Compound	Space group	System	Theory	Remark	Result	measured
Hf2TiVO8	Pmm2	-	DFT-r2SCAN	-	lattice constant a 3.832 Å; lattice constant b 3.904 Å; lattice constant c 10.02 Å; density 6.468 g/cm³; mean distance to the nearest neighbour 1.963 Å; shortest distance from V to its first shell of neighbours 1.883 Å	-
LaPt2SbAs	P4/nmm	-	r2SCAN+SOC	-	energy of formation -1.01 eV per atom	-
TlMgBiI6	P312	-	DFT-r2SCAN	-	calculated band gap 2.81 eV	-
SrAu4Sb4	I4/m	-	DFT-PBEsol	doubtful: the cell's symmetry or starting geometry may have kept it from a lower structure	volume 27.0 Å³ per atom	-
CaGeC2O6	R-3	-	PBE0-1/3	-	calculated smallest direct gap 6.437 eV; median energy of the optical transitions 10.88 eV	-
CsAg2Br3	Cmcm	-	SevenNet-0 (machine-learned potential)	-	bulk modulus 9 GPa	-
Ba9Ge4O	I4/m	+0.5% uniaxial strain along [001]	DFT-HSE06	-	mean transverse strain -0.189 %	-
C3H9In	P42/n	-	r2SCAN+D3(BJ)	-	volume 9.7 Å³ per atom	volume 10.27 Å³/atom (100 K, diffraction)
TiNbMo2O6	R3	-	DFT-PBEsol	-	density of states within about 0.2 eV of the Fermi level 0.677 states/eV per atom; spin polarisation near the Fermi level -15.46 %; largest spin moment on one atom 0.438 μB	-
MoSn4	I-42m	-	DFT-PBEsol	-	energy of formation 0.06 eV per atom	-
HfMoWN3	Imm2	at 2.5 GPa	SOGGA	-	density of states within about 0.2 eV of the Fermi level 0.536 states/eV per atom	-
TiNb2Pt4Al	R-3m	on the lattice of TiNb2Ru4Al	DFT-r2SCAN	-	mean distance to the nearest neighbour 2.525 Å; mean distance from the Pt site to its 8 nearest neighbours 2.706 Å	-
ordered In0.6Al0.4P	C2/m	-1.2% biaxial strain in the (001) plane	GAM	-	density of states within about 0.2 eV of the Fermi level 0.413 states/eV per atom	-
CdSc2SnO6	R3	-	r2SCANh	-	calculated smallest direct gap 4.128 eV; median energy of the optical transitions 9.263 eV	-
VMnAl2	P4/mmm	-	DFT-r2SCAN	doubtful	bulk modulus 126 GPa	-
CrCo2Te4	C2/m	-	DFT-PBEsol	-	mean distance from the Co site to its 7 nearest neighbours 2.585 Å	-
Sr2IrInO6	C2/m	+1.5% biaxial strain in the (001) plane	DFT-r2SCAN	-	longest distance from In to its first shell of neighbours 2.150 Å; strain normal to the (001) plane -1.634 %	-
A-type Ce2O3	-	-1.5% biaxial strain in the (11-20) plane	SevenNet-l3i5 (machine-learned potential)	-	energy relative to the unstrained cell 3.398 meV/atom; mean in-plane stress, positive in tension -2.364 GPa	-
MgTiO3 perovskite	Pnma	-	DFT-HSE06	-	calculated smallest direct gap 4.045 eV; shear modulus (Hill average) 120.2 GPa; Young's modulus (Hill average) 301.9 GPa; Poisson's ratio (Hill average) 0.256; longitudinal speed of sound in a polycrystal 9.465 km/s; transverse speed of sound in a polycrystal 5.422 km/s	MgTiO3 (geikielite, R-3): band gap 3.7 eV; MgTiO3 (ilmenite structure, R-3): longitudinal speed of sound 8.38 km/s (polycrystal), transverse speed of sound 4.49 km/s (polycrystal)
AgBGeS4	I-4	-	HSE06+BSE	-	reflectance at 589 nm 22.93 %; refractive index at 589 nm 2.838	-
Sr6CSeCl6	P4/mmm	-	DFT-PBEsol	-	bulk modulus 37 GPa	-
Ca5Au4Pb	P4/mmm	-	DFT-r2SCAN	-	density 8.015 g/cm³; mean distance to the nearest neighbour 3.159 Å; lattice constant a 3.647 Å; lattice constant c 18.62 Å; mean distance from the Pb site to its 14 nearest neighbours 3.533 Å	-
Mn2Fe2Ni3	R3m	-	MEAM (force field)	-	lowest optical phonon at the zone centre (negative if imaginary) 51.80 cm⁻¹	-
BaGa2SnO6	P4/mmm	-	DFT-PBEsol	-	calculated band gap 0.00 eV	-
TaMn2In	P4/mmm	no spin	DFT-PBEsol	-	volume 14.5 Å³ per atom	-
ordered Hf0.75Zr0.25O2	P-4m2	-	DFT-PBEsol	-	lowest optical phonon at the zone centre (negative if imaginary) 38.80 cm⁻¹; mean electronic relative permittivity 5.249; long-wavelength refractive index (mean over directions) 2.291; birefringence (extraordinary less ordinary index) -0.110	-
FeIr2	P-3m1	spins parallel	PBEsol+SOC	-	largest spin moment on one atom 2.276 μB; largest orbital moment on one atom, in size 0.084 μB	-
Ba2SnTe3	C2/c	at 4.5 GPa	DFT-r2SCAN	doubtful	mean electron mass 0.49 electron masses	-
ordered Mg0.8Zn0.2S	R3m	-0.75% uniaxial strain along [11-20]	DFT-r2SCAN	-	hole mass (harmonic mean over directions) 0.674 m_e; energy relative to the unstrained cell 0.264 meV/atom; uniaxial stress, positive in tension -0.497 GPa	-
Hf2PtS6	R-3	on the lattice of Hf2PtSe6	rev-vdW-DF2	-	shear modulus (Hill average) 11.89 GPa; Young's modulus (Hill average) 27.80 GPa; elastic constant C11 82.66 GPa; elastic constant C12 21.35 GPa; elastic constant C13 -0.70 GPa	-
ScC2	C2/m	-	RPA@r2SCAN	doubtful: it includes the strain energy of another functional's geometry	energy of formation -0.31 eV per atom	-
Sc5Ag4Tl	P4/mmm	-	DFT-PBEsol	-	calculated band gap 0.00 eV	-